DFT results

Within rigid-ion Morse (force field), MgAl2O4 (R3m, #160) ((0001) in-plane biaxial strain of -1%) is found to have a volume of 9.2 Å³/atom. Measurements on unstrained MgAl2O4 (Fd-3m) find a volume of 9.87 Å³/atom (diffraction).
hexagonal close-packed Rh was studied in PBE, where its volume equals 14.1 Å³/atom. As measured, Rh (Fm-3m) has a volume of 13.75 Å³/atom (diffraction).
Within MACE-MPA-0 (machine-learned potential), TaSbO5 (I4mm, #107) is found to have a volume of 19.0 Å³/atom.
ordered Ga0.5In1.5O3 (R3, #146) was studied in PET-MAD-S 1.6 (machine-learned potential), where its volume equals 11.9 Å³/atom.
Within PET-OMat-S (machine-learned potential), c-TiS2 is found to have a volume of 19.8 Å³/atom. Measurements on TiS2 (C2/m) find a volume of 39.12 Å³/atom (diffraction).
Within LDA, Hf2ZrSiO8 (Amm2, #38) is found to have a volume of 10.3 Å³/atom.
ordered GaTe0.5Se0.5 (P-6m2, #187) (P-6m2 ordered phase, 5% dissimilar pairs) was studied in SevenNet-l3i5+D3(BJ) (machine-learned potential), where its volume equals 27.6 Å³/atom.
Si8C3Ge5 (Pm, #6) (8 GPa) was studied in PBEsol, where its volume equals 15.9 Å³/atom.
MgZnSi2N4 (P21) (-3% uniaxial strain along [001]) was studied in MACE-MPA-0 (machine-learned potential), where its volume equals 10.6 Å³/atom.
Within MACE-MPA-0 (machine-learned potential), ordered Ba0.5Sr0.5ZrO3 (Amm2, #38) ((100) in-plane biaxial strain of -3%) is found to have a volume of 14.5 Å³/atom.
Ga5PAs4 (R3m) (+0.5% biaxial strain in the (0001) plane) was studied in PBEsol, where its volume equals 22.3 Å³/atom.
Within PET-OMat-S (machine-learned potential), ordered Sn0.25Si0.25Ge0.5 (P31m, #157) is found to have a volume of 25.9 Å³/atom.
In2AlP2Sb (Imm2) (-1% biaxial strain in the (001) plane) was studied in MACE-MPA-0 (machine-learned potential), where its volume equals 27.1 Å³/atom.
GeBi4Te7 (P-3m1, #164) was studied in GFN1-xTB (tight binding), where its volume equals 28.9 Å³/atom.
Within rev-vdW-DF2, WRe3STe7 (Pm, #6) is found to have a volume of 24.6 Å³/atom.
ScInO3 (C2/m, #12) was studied in PBEsol, where its volume equals 12.6 Å³/atom.